First-principles data

Compound	Space group	Case	Functional	Remark	Result	experimental value
Ag2NiSn	Pmn21	(010)-plane biaxial strain: -1.6%	PET-OMat-S (machine-learned potential)	-	volume per atom 17 Å^3/atom	-
SnS2	-	sheet, +3% biaxial strain in its plane	r²SCAN	-	electron effective mass 0.40 mₑ	-
MgCl2 (magnesium dichloride)	Ibam	-	MACE-MPA-0+D3(BJ) (machine-learned potential)	-	volume per atom 28 Å^3/atom	MgCl2 (P-3m1): volume = 22.68 Å³/atom (diffraction)
D022 Ni3Ta	-	-	revPBE	-	average DOS within approximately ±0.2 eV of the Fermi level 0.377 states/eV per atom; Fermi-surface average of v_F 4.344 10⁵ m/s	-
fluorite-type strontium chloride	Fm-3m	(001)-plane biaxial strain: -1%	r²SCAN+D3(BJ)-ATM	without LO-TO splitting	top zone-centre optical mode 195 1/cm	-
GeHfN2	P4/mmm	-	revPBE	-	softest optical mode frequency at q = 0 (negative if unstable) -103.3 1/cm	-
LuNiP	F-43m	-	GGA-PBEsol	-	compression modulus 132 GPa	-
NbTi3	I4/mmm	-	rev-vdW-DF2	-	average DOS within approximately ±0.2 eV of the Fermi level 1.652 states/eV per atom; Fermi-surface average of v_F 2.282 10⁵ m/s; ΔE (vs. Pm-3m phase) -5.66 meV per atom	-
AsClTa	-	2D form	r²SCAN	doubtful	work function φ 5.3 eV	-
Cu2InGaS4	I-4	-	DFT-LDA	-	calculated direct gap E_g,dir 0.380 eV	-
Ba3HfO9Ti2	Amm2	-1% uniaxial strain parallel to [001]	rSCAN	-	electron effective mass 0.91 mₑ	-
ordered CuIn0.25Ga0.75O2	P-3m1	-	GGA-PBEsol	-	calculated direct gap E_g,dir 1.120 eV	-
NbS7SeW3	Pm	+2% uniaxial strain parallel to [100]	PBE+D3(BJ)	-	d_max from Se to its first coordination shell 2.553 Å; mean strain normal to the load axis -0.303 %	-
GeYInSe4	I-4m2	-	MACE-MPA-0 (machine-learned potential)	-	softest optical mode frequency at q = 0 (negative if unstable) -87.09 1/cm	-
NaNO2 (sodium nitrite)	Imm2	-	PBEsol+D3	-	softest optical mode frequency at q = 0 (negative if unstable) 133.9 1/cm	-
Ge3S2Se	P-3m1	-	PET-OMAD-S (machine-learned potential)	-	arithmetic mean of the Voigt and Reuss shear moduli 36.27 GPa; Hill-averaged Young's modulus 92.55 GPa; second-order elastic constant C11 116.0 GPa; second-order elastic constant C12 36.66 GPa; second-order elastic constant C13 54.79 GPa; second-order elastic constant C33 94.98 GPa	-
InO3Sc	R32	-	r²SCAN	-	calculated direct gap E_g,dir 3.749 eV	-
La6AgIn	P-6m2	-	PBE+U	-	average DOS within approximately ±0.2 eV of the Fermi level 1.223 states/eV per atom	-
Ca2O6RuTi	P4/mmm	-	MACE-MPA-0 (machine-learned potential)	-	volume per atom 12 Å^3/atom	-
ordered Sc0.25Al0.25Ga0.5N	R3m	(0001)-plane biaxial strain: +1.6%	GGA-PBE	-	strain perpendicular to the (0001) plane -0.518 %	-
NdPd2Si2	I4/mmm	+1.6% biaxial strain in the (001) plane	GGA-PBEsol	-	calculated energy band gap 0.0 eV	-
kesterite-type copper zinc tin sulfide	-	-	GGA-PBE	-	volume per atom 20 Å^3/atom	volume = 20.02 Å³/atom (293 K, diffraction)
FeMgO3	R-3	-	GGA-PBEsol	-	a 4.918 Å; cell parameter along the c axis 13.59 Å; mass per unit volume 4.485 g cm⁻³; mean NN distance 1.905 Å	-
ordered Ge0.375Si0.625	Amm2	(100)-plane biaxial strain: +2%	WC	-	softest optical mode frequency at q = 0 (negative if unstable) 76.96 1/cm	-